First-principles data

[HSE06] orthorhombic NaInF4 (space group Cmmm): volume = 14.7 Å^3/atom
[r2SCAN] monoclinic K4Ag5O10 (space group P2/m) (remark: the magnetic order is undecided): largest site-resolved magnetic moment = 0.10 μ_B, magnetization = 0.04 T, abs(P(EF)) = 93 %, energetic preference for ferromagnetism over the lowest-lying alternative ordering = 3 meV per magnetic atom
[r2SCAN+U] monoclinic Cs3NiO2(O2)2 (space group C2/c): largest site-resolved magnetic moment = 0.79 μ_B, magnetization = 0.15 T
[r2SCAN] MnSe (space group P-43n): volume = 22.2 Å^3/atom [observed: MnSe (P63mc): volume = 24.70 Å³/atom (diffraction)]
[r2SCAN] tetragonal Co2RhPt2 (space group P41212): ρ = 15.07 g/cc, cohesive energy per atom = 5.34 eV/atom, density of states at the Fermi energy = 0.714 per eV per atom
[DD-r2SCANH] rhombohedral NaLi2AlF6 (space group R3): theoretical band gap = 14.51 eV
[HSE06] orthorhombic AgReO4 (space group Cmcm): theoretical band gap = 3.76 eV
[HSEsol] Cu2SiH2S4 (space group C2): theoretical Eg (direct) = 3.10 eV, ρ = 3.41 g/cc, energy above the convex hull of competing phases = 23 meV atom⁻¹
[r2SCAN] cubic Li4VTcO8 (space group F-43m): volume = 10.2 Å^3/atom
[r2SCAN] cubic GdNi4Cd (space group F-43m): magnetic moment per atom = 1.04 μB/atom
[r2SCAN] LiNi3 (space group P63/mmc): E_form = 0.09 eV/atom
[r2SCAN+rVV10] NiTa3S6 (space group P6322): volume = 17.0 Å^3/atom
[r2SCAN+rVV10] monoclinic BaPbBr4 (space group P21/m): E_form = -1.80 eV/atom
[PBE] Cr2SiO6 (space group P42/mnm): magnetic moment per atom = 0.00 μB/atom
[PBE] hexagonal PrCo3B2 (space group P6/mmm): volume = 11.4 Å^3/atom
[r2SCAN+U] rhombohedral Mn2FeGaO6 (space group R3): volume = 10.0 Å^3/atom
[r2SCAN] monoclinic NaPr2RuO6 (space group P21/c): ρ = 6.38 g/cc, energy above the convex hull of competing phases = -38 meV atom⁻¹
[PBE] monoclinic AlHSiO4 (space group P2/m): volume = 7.5 Å^3/atom
[r2SCAN] hexagonal LiV3O2N2 (space group P63/mmc): ρ = 5.51 g/cc, energy above the convex hull of competing phases = -2 meV atom⁻¹, cohesive energy per atom = 5.83 eV/atom, density of states at the Fermi energy = 0.08 per eV per atom
[HSE06] orthorhombic RbNi(SeH)Se (space group Fmm2): theoretical band gap = 1.42 eV
[r2SCAN+U] AgCrF5 (space group P2/m): magnetic moment per atom = 0.00 μB/atom
[r2SCAN+rVV10] rhombohedral MgTiBr6 (space group R-3): theoretical band gap = 1.41 eV
[r2SCAN] hexagonal CsRbV2F6 (space group P-6m2): volume = 17.3 Å^3/atom
[r2SCANh] CaZrO2 (space group P63/mmc): volume = 12.5 Å^3/atom